{"compound": "EuSrVO4", "space_group": "I4mm", "method": "PET-OMat-S (machine-learned potential)", "elastic constant C44 [GPa]": 68.73}
{"compound": "Pt4Bi7Sb", "space_group": "R3, no. 146", "method": "PET-OMat-S (machine-learned potential)", "elastic constant C44 [GPa]": 25.55}
{"compound": "In4PAsSb2", "space_group": "P3m1, no. 156", "method": "DFT-PBEsol", "remark": "doubtful", "elastic constant C44 [GPa]": 18.43, "Poisson's ratio (Hill average)": 0.346, "Vickers hardness (empirical estimate) [GPa]": 2.556, "longitudinal speed of sound in a polycrystal [km/s]": 3.623, "transverse speed of sound in a polycrystal [km/s]": 1.757, "elastic Debye temperature [K]": 187.9}
{"compound": "LaSc2N3", "space_group": "P-3m1, no. 164", "method": "DFT-PBEsol", "elastic constant C44 [GPa]": 115.7}
{"compound": "Ge", "space_group": "Pm-3m, no. 221", "system": "pressurized to 10 GPa", "method": "GFN1-xTB (tight binding)", "elastic constant C44 [GPa]": 19.00}
{"compound": "PbSi9", "space_group": "R3m, no. 160", "method": "PET-OMat-S (machine-learned potential)", "elastic constant C44 [GPa]": 39.85, "Poisson's ratio (Hill average)": 0.247, "longitudinal speed of sound in a polycrystal [km/s]": 6.202, "transverse speed of sound in a polycrystal [km/s]": 3.596, "elastic Debye temperature [K]": 423.4}
{"compound": "CoNi2Pd", "space_group": "I-4m2, no. 119", "method": "EAM (force field)", "elastic constant C44 [GPa]": 86.39, "Poisson's ratio (Hill average)": 0.341, "longitudinal speed of sound in a polycrystal [km/s]": 4.937, "transverse speed of sound in a polycrystal [km/s]": 2.423, "elastic Debye temperature [K]": 352.8}
{"compound": "Sc2BiAlO6", "space_group": "R3, no. 146", "method": "MACE-MPA-0+D3(BJ) (machine-learned potential)", "elastic constant C44 [GPa]": 63.08, "Poisson's ratio (Hill average)": 0.327, "longitudinal speed of sound in a polycrystal [km/s]": 6.457, "transverse speed of sound in a polycrystal [km/s]": 3.272, "elastic Debye temperature [K]": 476.8}
{"compound": "Cu", "space_group": "Fm-3m, no. 225", "method": "AM05", "elastic constant C44 [GPa]": 95.34, "Poisson's ratio (Hill average)": 0.336, "longitudinal speed of sound in a polycrystal [km/s]": 5.118, "transverse speed of sound in a polycrystal [km/s]": 2.542, "elastic Debye temperature [K]": 378.3, "experiment": "C44 75.4 GPa (cubic, single crystal, 298 K), Poisson's ratio 0.36 (commercially pure), longitudinal speed of sound 4600 m/s, or 4.6 km/s (293 K), transverse speed of sound 2325 m/s, or 2.325 km/s (298 K, annealed), Debye temperature 315 K (3-layer polytype, calorimetric, fitted where Cm = half of 3R)"}
{"compound": "Nb3V2N5", "space_group": "R-3m, no. 166", "method": "PET-OMat-S (machine-learned potential)", "elastic constant C44 [GPa]": 159.8}
{"compound": "CdHgSe2", "space_group": "P3m1, no. 156", "method": "PW91", "elastic constant C44 [GPa]": 11.47, "Poisson's ratio (Hill average)": 0.381, "longitudinal speed of sound in a polycrystal [km/s]": 3.320, "transverse speed of sound in a polycrystal [km/s]": 1.458, "elastic Debye temperature [K]": 158.5}
{"compound": "In4P2NSb", "space_group": "R3m", "method": "MACE-MPA-0 (machine-learned potential)", "elastic constant C44 [GPa]": 17.08, "Poisson's ratio (Hill average)": 0.358, "Vickers hardness (empirical estimate) [GPa]": 2.904, "longitudinal speed of sound in a polycrystal [km/s]": 4.057, "transverse speed of sound in a polycrystal [km/s]": 1.906, "elastic Debye temperature [K]": 216.3}
{"compound": "Li6MoO6", "space_group": "R-3, no. 148", "method": "PET-MAD-S 1.6 (machine-learned potential)", "elastic constant C44 [GPa]": 69.22, "Poisson's ratio (Hill average)": 0.269, "longitudinal speed of sound in a polycrystal [km/s]": 7.261, "transverse speed of sound in a polycrystal [km/s]": 4.079, "elastic Debye temperature [K]": 634.0}
{"compound": "Li2VNbO6", "space_group": "R3, no. 146", "method": "PET-OMat-S (machine-learned potential)", "elastic constant C44 [GPa]": 28.48, "Poisson's ratio (Hill average)": 0.325, "longitudinal speed of sound in a polycrystal [km/s]": 6.099, "transverse speed of sound in a polycrystal [km/s]": 3.104, "elastic Debye temperature [K]": 474.1}
{"compound": "Al8N5P3", "space_group": "P3m1, no. 156", "method": "PET-OMat-S (machine-learned potential)", "elastic constant C44 [GPa]": 37.82, "Poisson's ratio (Hill average)": 0.313, "Vickers hardness (empirical estimate) [GPa]": 7.942, "longitudinal speed of sound in a polycrystal [km/s]": 8.235, "transverse speed of sound in a polycrystal [km/s]": 4.299, "elastic Debye temperature [K]": 596.8}
{"compound": "CaMg2Bi2", "space_group": "P-3m1", "system": "on the lattice of CaMg2Sb2", "method": "PET-OMat-S (machine-learned potential)", "elastic constant C44 [GPa]": 24.86, "Poisson's ratio (Hill average)": 0.288, "longitudinal speed of sound in a polycrystal [km/s]": 3.568, "transverse speed of sound in a polycrystal [km/s]": 1.948, "elastic Debye temperature [K]": 210.8}
{"compound": "InB3N4", "space_group": "P3m1, no. 156", "method": "PET-MAD-S 1.6 (machine-learned potential)", "elastic constant C44 [GPa]": 120.8, "Poisson's ratio (Hill average)": 0.263, "longitudinal speed of sound in a polycrystal [km/s]": 9.076, "transverse speed of sound in a polycrystal [km/s]": 5.149, "elastic Debye temperature [K]": 853.9}
{"compound": "wurtzite InSb", "method": "SevenNet-l3i5 (machine-learned potential)", "elastic constant C44 [GPa]": 9.96, "Poisson's ratio (Hill average)": 0.360, "Vickers hardness (empirical estimate) [GPa]": 1.706, "longitudinal speed of sound in a polycrystal [km/s]": 3.099, "transverse speed of sound in a polycrystal [km/s]": 1.450, "elastic Debye temperature [K]": 146.4, "experiment": "InSb (F-43m): Poisson's ratio 0.298 (isotropic average of measured elastic constants), Knoop hardness 220 kgf/mm² (25 g load, orientation-dependent), longitudinal speed of sound 3.7 km/s, transverse speed of sound 1.91 km/s (293 K), Debye temperature 205 K"}
{"compound": "NbP2", "space_group": "I4/mmm, no. 139", "method": "MACE-MPA-0 (machine-learned potential)", "elastic constant C44 [GPa]": 69.02, "Poisson's ratio (Hill average)": 0.305, "longitudinal speed of sound in a polycrystal [km/s]": 7.708, "transverse speed of sound in a polycrystal [km/s]": 4.086, "elastic Debye temperature [K]": 560.3}
{"compound": "MoRuSi", "space_group": "F-43m, no. 216", "system": "in the unit cell of MoCoSi", "method": "DFT-PBEsol", "elastic constant C44 [GPa]": 113.6, "Poisson's ratio (Hill average)": 0.393, "longitudinal speed of sound in a polycrystal [km/s]": 7.633, "transverse speed of sound in a polycrystal [km/s]": 3.204, "elastic Debye temperature [K]": 449.9}
{"compound": "Fe7IrMnNi5", "space_group": "P4mm, no. 99", "method": "MACE-MPA-0 (machine-learned potential)", "elastic constant C44 [GPa]": 121.5, "Poisson's ratio (Hill average)": 0.286, "longitudinal speed of sound in a polycrystal [km/s]": 5.632, "transverse speed of sound in a polycrystal [km/s]": 3.085, "elastic Debye temperature [K]": 451.5}
{"compound": "Sn2CGe", "space_group": "R3m, no. 160", "method": "PET-MAD-S 1.6 (machine-learned potential)", "elastic constant C44 [GPa]": 31.87}
{"compound": "Mg2Pd3O8", "space_group": "P6_3mc, no. 186", "method": "PET-OMAD-S (machine-learned potential)", "elastic constant C44 [GPa]": 42.64, "Poisson's ratio (Hill average)": 0.323, "longitudinal speed of sound in a polycrystal [km/s]": 5.931, "transverse speed of sound in a polycrystal [km/s]": 3.034, "elastic Debye temperature [K]": 453.9}
{"compound": "NiCo2TiAl2", "space_group": "P-4m2, no. 115", "method": "SevenNet-0 (machine-learned potential)", "elastic constant C44 [GPa]": 77.45}
{"compound": "NiCuAl3", "space_group": "P3m1, no. 156", "method": "PET-OMat-S (machine-learned potential)", "elastic constant C44 [GPa]": 72.93, "Poisson's ratio (Hill average)": 0.231, "longitudinal speed of sound in a polycrystal [km/s]": 6.883, "transverse speed of sound in a polycrystal [km/s]": 4.071, "elastic Debye temperature [K]": 553.8}
{"compound": "TlNa2", "space_group": "P6/mmm", "method": "PET-OMAD-S (machine-learned potential)", "elastic constant C44 [GPa]": 3.95, "Poisson's ratio (Hill average)": 0.300, "longitudinal speed of sound in a polycrystal [km/s]": 2.293, "transverse speed of sound in a polycrystal [km/s]": 1.226, "elastic Debye temperature [K]": 135.5}
{"compound": "ThZn2", "space_group": "P6/mmm, no. 191", "method": "PET-MAD-S 1.6 (machine-learned potential)", "elastic constant C44 [GPa]": 34.79, "Poisson's ratio (Hill average)": 0.279, "longitudinal speed of sound in a polycrystal [km/s]": 3.486, "transverse speed of sound in a polycrystal [km/s]": 1.931, "elastic Debye temperature [K]": 230.2}
{"compound": "alpha′-FeCo", "method": "DFT-r2SCAN", "elastic constant C44 [GPa]": 143.7, "largest spin moment on one atom [μB]": 3.045, "Poisson's ratio (Hill average)": 0.260, "longitudinal speed of sound in a polycrystal [km/s]": 6.448, "transverse speed of sound in a polycrystal [km/s]": 3.672, "elastic Debye temperature [K]": 539.7, "experiment": "ordered moment 2.9 μB (for Fe)"}
{"compound": "NaSmNi4Si2", "space_group": "P-6m2, no. 187", "method": "PET-OMat-S (machine-learned potential)", "elastic constant C44 [GPa]": 16.34, "Poisson's ratio (Hill average)": 0.302, "longitudinal speed of sound in a polycrystal [km/s]": 4.543, "transverse speed of sound in a polycrystal [km/s]": 2.421, "elastic Debye temperature [K]": 313.5}
{"compound": "body-centered cubic W", "method": "DFT-r2SCAN", "elastic constant C44 [GPa]": 152.1, "experiment": "C44 153 GPa (single crystal)"}
{"compound": "Co2PtSi6", "space_group": "I4/mmm, no. 139", "method": "SevenNet-0 (machine-learned potential)", "elastic constant C44 [GPa]": 9.68}
{"compound": "EuSrTi2O6", "space_group": "P4/mmm, no. 123", "method": "MACE-MPA-0 (machine-learned potential)", "elastic constant C44 [GPa]": 104.4}